First-principles data

PBE run on rhombohedral TiWCP (#160) finished: average DOS within approximately ±0.2 eV of the Fermi level = 0.523 states/eV per atom, mean Fermi speed = 3.918 10⁵ m/s
PBE run on monoclinic ordered Hf0.5Ti0.5O2 (#13), (0 0 1) face, 7.7-Å-thick slab finished: average nearest-neighbor distance ⟨d_NN⟩ = 1.943 Å, height difference between the highest and lowest nuclei in the film = 6.111 Å, minimum atomic pair distance r_min = 1.823 Å
PBEsol run on rhombohedral BAlAsSb (#160), (11-20) face, 3.9-Å-thick slab (remark: doubtful: it includes the strain energy of another functional's geometry) finished: surface energy = 0.69 J/m^2
PBEsol run on Fe2Se3O9 (P63/m), neutral Fe vacancy, 28-atom cell (remark: not the ground state) finished: net spin magnetic moment per cell = 6 μB, highest spin moment of any atom = 1.901 μB
PBEsol+D3(BJ) run on monoclinic Al4Ga2As3I3 (#8) (remark: doubtful: it includes the strain energy of another functional's geometry) finished: enthalpy of formation = -0.18 eV atom⁻¹
PBE run on monoclinic In2AlAs3 (#8), neutral vacant In site (VIn), 30-atom cell, chemical potentials of the pure elements (remark: doubtful) finished: defect formation energy = 3.32 eV
r2SCAN run on HfSe2, neutral Hf vacancy in a sheet, 36-atom cell, Hf-rich (remark: doubtful: it includes the strain energy of another functional's geometry) finished: defect formation energy = 7.97 eV
RPBE run on orthorhombic nickel germanide (#62) finished: calculated VBM–CBM gap = 0.00 eV
PET-OMat-S (machine-learned potential) run on cubic indium(III) nitride (#216) finished: v_L (polycrystal) = 5.401 km s⁻¹, v_t (polycrystal) = 2.888 km s⁻¹, θ_D from the mean sound velocity = 380.3 K [experiment: InN (wurtzite, P63mc): Debye temperature = 660 K (calorimetric, calorimetry)]
HSE06@PBE run on cassiterite (stannic oxide) finished: calculated VBM–CBM gap = 2.70 eV [experiment: band gap = 3.47 eV (298 K)]
PBEsol run on B11 ZrAg, (0 0 1) face, 13.1-Å-thick slab finished: surface energy = 2.49 J/m^2
PET-OMat-S (machine-learned potential) run on tetragonal RuCuAl4 (#97), Ru-site Ag (AgRu), sublattice concentration 1/4 finished: ΔE_sub = 2.03 eV
PBE run on rhombohedral ScInGa2O6 (#146) finished: ε_∞ (isotropic average) = 4.731, polarization-averaged long-wavelength refractive index = 2.175, n_e − n_o = -0.056
PW91 run on trigonal ordered Mg0.5Zn0.5Te (#156), neutral Te-on-Zn antisite (TeZn), 36-atom cell, chemical potentials of the pure elements (remark: doubtful: it includes the strain energy of another functional's geometry) finished: defect formation energy = 2.64 eV
r2SCAN run on cubic ordered ZnTe0.25S0.75 (#215) finished: static ε_r = 9.4
HSE06@PBE run on ilmenite-type magnesium metagermanate, (0001) face, 18.6-Å-thick slab finished: calculated minimum vertical band gap = 5.396 eV [experiment: bulk MgGeO3 (Pbca): optical gap = 5.68 eV (polycrystal, 295 K, diffuse reflectance)]
r2SCAN run on Ge3Si3N8 (Pm) finished: volume per atom = 11.3 Å3/atom
rev-vdW-DF2 run on monoclinic ordered NiCl1.5Br0.5 (#12), freestanding sheet, 2 monolayers finished: EA = 5.71 eV
PBE run on rhombohedral ordered Mg0.5Zn0.5O (#166), (11-20) face, 9.0-Å-thick slab finished: calculated VBM–CBM gap = 1.18 eV [experiment: Mg0.5Zn0.5O (alloy): band gap = 4.5 eV (film)]
r2SCAN run on rhombohedral ordered CdS0.75Se0.25 (#166), S-site As (AsS) (site 2 of 2), sublattice concentration 1/12 (remark: doubtful: it includes the strain energy of another functional's geometry) finished: ΔE_sub = 2.27 eV
HSE06@PBE run on 3R-molybdenum diselenide finished: calculated largest eigenvalue gap in the neighborhood of the Fermi level = 1.292 eV, calculated E_gap (HOMO-LUMO) = 1.292 eV [experiment: MoSe2 (R3m): optical gap = 1.54 eV (nanostructure, 1 layer, photoluminescence)]
HSE06 run on Si2GeP3, sheet finished: calculated VBM–CBM gap = 2.52 eV
LDA run on rhombohedral LaCuO3 finished: average DOS within approximately ±0.2 eV of the Fermi level = 0.267 states/eV per atom
PBEsol run on cubic YSn3, (1 1 1) face, 10.7-Å-thick slab (remark: doubtful) finished: average DOS within approximately ±0.2 eV of the Fermi level = 0.470 states/eV per atom
HSE06+D3(BJ) run on BiSb5Se9, sheet finished: calculated VBM–CBM gap = 1.02 eV
PBEsol run on orthorhombic auric oxide (#43), (0 1 0) face, 12.8-Å-thick slab finished: average nearest-neighbor distance ⟨d_NN⟩ = 1.995 Å, height difference between the highest and lowest nuclei in the film = 11.72 Å, minimum atomic pair distance r_min = 1.967 Å
r2SCAN+D3(BJ) run on MoW2S3Te3, freestanding sheet (remark: doubtful: the cell and its end members may not have kept one structure) finished: enthalpy of mixing from the two-dimensional end members WSTe and MoSTe of the same structure type = -2.935 meV per atom
LDA run on rhombohedral Pb4SnSe5 (#166), (11-20) face, 6.6-Å-thick slab (remark: doubtful: it includes the strain energy of another functional's geometry) finished: surface energy = 0.59 J/m^2
HSE06 run on Sc2Se3 (Pnma), (010) surface, 3.8 Å film finished: calculated minimum vertical band gap = 3.197 eV [experiment: bulk Sc2Se3 (Fddd): band gap = 2.13 eV]
PBEsol run on Ti2PdNiSi4 (Pm) finished: average DOS within approximately ±0.4 eV of the Fermi level = 0.423 states/eV per atom
PBE+U run on titania(B), (1 0 0) face, 11.6-Å-thick slab finished: ionization energy = 7.24 eV [experiment: TiO2 (anatase, I41/amd): ionisation energy = 7.3 eV (valence band maximum relative to vacuum)]
PBEsol run on face-centered cubic ruthenium metal finished: a-axis length = 3.766 Å, crystal density = 12.57 g/cc, average nearest-neighbor distance ⟨d_NN⟩ = 2.663 Å, minimum atomic pair distance r_min = 2.663 Å [experiment: Ru (hexagonal close packed, P63/mmc): density = 12.2 g/cm³]